First-principles data

Crystal & Symmetry & System & Theory & Remark & Result & experiment \\
\hline
MgCdBeS3 & P3m1 & - & PBEsol & - & CBM effective mass 0.24 mₑ & - \\
TiNiSi & F$\bar{4}$3m, #216 & - & PBE & without LO-TO splitting & highest phonon wavenumber at q = 0 (without LO–TO splitting) 329 cm^-1 & - \\
GaAlSb2 & P-4m2 & - & HSE06@PBE & - & theoretical bandgap 1.0 eV & - \\
ordered Sc$_{0.5}$In$_{0.5}$N & P3m1, #156 & - & GW (G₀W₀@PBE) & - & theoretical bandgap 2.1 eV & - \\
Hf$_{2}$NbC$_{2}$N & I4mm, #107 & - & WC & - & mean density of states in a window of roughly ±0.2 eV centred on E$_{F}$ 0.288 states/eV per atom & - \\
hexagonal MoP & - & - & LDA & - & mean atomic volume 14 A^3/atom & volume = 14.35 Å³/atom (diffraction) \\
zincblende ZnO & - & (111) in-plane biaxial strain of +1% & PBEsol & - & unit-cell parameter a 4.568 angstrom; mass per unit volume 5.674 g/cm^3; average distance from each atom to its closest neighbor 1.976 angstrom; d$_{min}$(Zn–first shell) 1.976 angstrom; longest Zn bond length in the first coordination shell 1.978 angstrom; ε$_{⊥}$ (normal to the (111) plane) -0.903 % & unstrained ZnO (zinc-blende, F-43m): a = 4.47 Å; unstrained ZnO (zincite, P63mc): density = 5.68 g/cm³ (from specific gravity) \\
zincblende Si$_{0.5}$Ge$_{0.5}$ & - & (001) in-plane biaxial strain of -0.5% & PET-OMat-S (machine-learned potential) & - & mean atomic volume 22 A^3/atom & - \\
chalcopyrite-type LiPN$_{2}$ & - & at a pressure of 5 GPa & PBEsol & - & volume change -3.295 % & - \\
CdCSe$_{3}$ & R$\bar{3}$c, #167 & - & SevenNet-l3i5 (machine-learned potential) & doubtful: it relaxed to a cell whose proportions differ from the given one's by over 8% & mean atomic volume 25 A^3/atom & - \\
BaTe$_{3}$ & P$\bar{4}$2$_{1}$m, #113 & - & PBEsol & doubtful: the cells may differ in a second way, such as a distortion that only some of them made, so their differences needn't come from the stated change & harmonic average of the effective mass of holes over crystal directions 0.441 mₑ & - \\
perovskite KMgF$_{3}$ & - & - & LDA & - & Hill shear modulus 54.81 GPa; Young's modulus (Voigt–Reuss–Hill average) 136.3 GPa; single-crystal elastic constant C11 172.3 GPa; single-crystal elastic constant C12 46.88 GPa; single-crystal elastic constant C44 50.10 GPa & shear modulus = 47 GPa (cubic perovskite), C11 = 138 GPa, C12 = 43.6 GPa, C44 = 50 GPa (298 K, ultrasonic pulse superposition) \\
α-Sn & Fd$\bar{3}$m, #227 & under biaxial strain of +1% in the (001) plane, other dimensions fixed & r2SCAN & - & theoretical bandgap 0.0 eV & unstrained Sn (α, Fd-3m): band gap = 0.0 eV (0 K) \\
CdPt & P$\bar{6}$m2, #187 & - & PET-OMAD-S (machine-learned potential) & - & single-crystal elastic constant C44 49.36 GPa; Voigt-Reuss-Hill Poisson ratio ν$_{VRH}$ 0.362; longitudinal sound velocity v$_{l}$ (polycrystalline) 3.789 km s⁻¹; polycrystalline shear wave velocity 1.760 km s⁻¹; θ$_{D}$ from elastic constants 230.4 K & - \\
zincblende CdS & - & (001) in-plane biaxial strain of +4.5% & PBE & - & theoretical bandgap 0.8 eV & unstrained CdS (sphalerite, F-43m): band gap = 2.42 eV (298 K) \\
GaAlP2 & P-4m2 & - & PBEsol & - & Hill shear modulus 49.18 GPa; Young's modulus (Voigt–Reuss–Hill average) 123.9 GPa; single-crystal elastic constant C11 160.9 GPa; single-crystal elastic constant C12 33.61 GPa; single-crystal elastic constant C13 63.24 GPa & - \\